Computed values

PdGa in P213; LAK; lattice constant a: 5.001 Å [measured: a = 4.89 Å (powder X-ray diffraction)]
CrSb2 in Pnnm; B3LYP; lattice constant a: 6.222 Å; b lattice parameter: 7.095 Å; lattice parameter c: 3.381 Å [measured: a = 6.02 Å (γ oP6, on the paper's own axes)]
zinc-blende ZnS in F-43m; r²SCAN; lattice constant a: 5.390 Å [measured: a = 5.415 Å (zincblende, 298 K)]
pyrophanite (MnTiO3) in R-3; r2SCANh; lattice constant a: 5.114 Å; lattice parameter c: 14.231 Å [measured: a = 5.137 Å (ilmenite, 298 K)]
rock-salt SrSe in Fm-3m; PBE0; lattice constant a: 6.268 Å [measured: a = 6.23 Å (cF8)]
cubic Laves phase GdFe2; RPBE; lattice constant a: 7.426 Å [measured: a = 7.39 Å (MgCu2 type (C15), X-ray diffraction)]
NdAlGe in I41md; PBE; lattice constant a: 4.272 Å; lattice parameter c: 14.767 Å [measured: a = 4.231, c = 14.636 Å (tetragonal LaPtSi type, 173 K, single crystal x-ray diffraction)]
cubic BAs in F-43m; vdW-DF3-opt2; lattice constant a: 4.790 Å [measured: a = 4.78 Å (zincblende, 298 K)]
half-Heusler YNiSb; r2SCAN+D4; lattice constant a: 6.311 Å [measured: a = 6.312 Å (diffraction)]
Magnéli phase V5O9 in P-1; rVV10; lattice constant a: 5.527 Å; b lattice parameter: 7.067 Å; lattice parameter c: 8.442 Å; unit cell angle ∠(b, c): 69.35 °; unit-cell angle β: 75.18 °; lattice angle γ: 70.95 ° [measured: a = 5.467, b = 7.007 Å (X-ray diffraction, on the paper's own axes)]
hexagonal Fe2P; RPBE; lattice constant a: 5.848 Å; lattice parameter c: 3.450 Å [measured: a = 5.852, c = 3.453 Å]
HoRh in Pm-3m; B3LYP; lattice constant a: 3.428 Å [measured: a = 3.377 Å (CsCl type, 298 K)]
TeCl4 in C2/c; vdW-DF3-opt2; lattice constant a: 16.673 Å; b lattice parameter: 10.400 Å; lattice parameter c: 14.884 Å; unit-cell angle β: 116.77 °
Hg7InS6Cl5 in P-1; r2SCAN+D4; lattice constant a: 7.438 Å; b lattice parameter: 10.490 Å; lattice parameter c: 13.809 Å; unit cell angle ∠(b, c): 109.07 °; unit-cell angle β: 105.23 °; lattice angle γ: 93.64 °
Nb3Au in Pm-3n; BLYP; lattice constant a: 5.313 Å [measured: a = 5.21 Å (A15)]
Ba6BiB3S12 in P21/c; B3LYP (remark: it relaxed far from the starting structure); lattice constant a: 13.307 Å; b lattice parameter: 21.542 Å; lattice parameter c: 8.765 Å; unit-cell angle β: 102.55 °